First-principles data

formula; symmetry; system; theory; remark; result; lab value
Si3C2Ge; No. 44; -; PBEsol; -; atomic volume 13.0 Å^3/atom; -
Pb2TiSnO6; No. 25; (001)-plane biaxial strain: +1.5%, cell clamped out of plane; PBEsol; -; "avg. NN distance r_NN 2.058 angstrom; min. Ti–1NN distance 1.765 angstrom; d_max from Ti to its first coordination shell 2.055 angstrom"; -
Sr2ZrNbO6; I4/m; -; PBEsol; -; formation energy from the elements -3.13 eV per atom; -
WCo4Ni3; No. 115; -; PBEsol; -; atomic volume 10.9 Å^3/atom; -
MnFe2Si; No. 166; biaxial ε_∥ = -2%, (11-20) plane; PBE; doubtful; "cell parameter along the c axis 9.503 angstrom; volumetric mass density 7.609 g/cm3; avg. NN distance r_NN 2.357 angstrom; min. Fe–1NN distance 2.357 angstrom; d_max from Fe to its first coordination shell 2.812 angstrom; (11-20) out-of-plane strain 1.314 %"; -
NbGa3; I4/mmm; -; PBEsol; -; atomic volume 15.4 Å^3/atom; volume = 15.69 Å³/atom (diffraction)
L12-ordered Au3Ag; -; -; EAM (force field); -; atomic volume 16.8 Å^3/atom; -
PtNiSTe; No. 160; -; LDA; doubtful: it includes the strain energy of another functional's geometry; formation energy from the elements -0.19 eV per atom; -
LuTaO4; No. 115; -; r2SCAN; doubtful; electron effective mass m* 0.74 mₑ; -
Bi4Sb2Te9; -; 2D slab; PBE; -; electron effective mass m* 0.09 mₑ; -
SrRu2GeO6; No. 123; 2 GPa; HSEsol; -; computed bandgap 0.00 eV; -
TiZrN2; P4/mmm; at 4 GPa; PET-MAD-S 1.6 (machine-learned potential); -; atomic volume 10.8 Å^3/atom; -
FeTeS; No. 31; -; HSE06; -; computed bandgap 1.39 eV; -
In3As2Sb; P3m1; -; PBEsol; -; atomic volume 30.3 Å^3/atom; -
InGaSeTe; R3m; -; r²SCAN+D4; doubtful: it includes the strain energy of another functional's geometry; formation energy from the elements -0.47 eV per atom; -
InGa3Al2N6; No. 8; biaxial ε_∥ = -1.5%, (010) plane; PET-OMat-S (machine-learned potential); -; atomic volume 11.8 Å^3/atom; -